Calculated properties

compound; symmetry; system; experiment; functional; remark; result
orthorhombic Sr2Ge; Pnma; (102) surface; -; r²SCAN; -; surface formation energy 0.7 J m-2
ScSbTe3; R3m; -; -; G0W0 with spin-orbit coupling; -; calculated energy gap 0.6 eV
cubic In2Ge2O7; -; (331)-oriented surface; -; r²SCAN; may be polar; surface formation energy 1.5 J m-2
MgGa2GeN4; Pmn2_1; light: 520, lifetime: 1, gap: HSE06, bands: semilocal; -; HSE06, with r2SCAN's spin-orbit correction; -; calculated cell absorber Eg 3.67 eV
ScGa; Cmcm; -; -; r²SCAN; -; "elastic shear modulus 52 GPa; modulus of elasticity 129 GPa"
NaAlSe2; I4/mcm; -; NaAlSe2 (C2/c): volume = 24.88 Å³/atom (diffraction); AFQMC on the volume (with the RPA's size correction); -; "auxiliary-field QMC bulk modulus B 31.9 GPa; AFQMC equilibrium volume 22.58 Å^3/atom; relative AFQMC correction to the equilibrium volume -2.4 %"
Hf2NbTe2; I4/mmm; -; -; vdW-DF3-opt2; -; net magnetization 0.0 μB/atom
CaCd3O4; Cmmm; -; -; HSE; -; calculated Eg (direct) 1.59 eV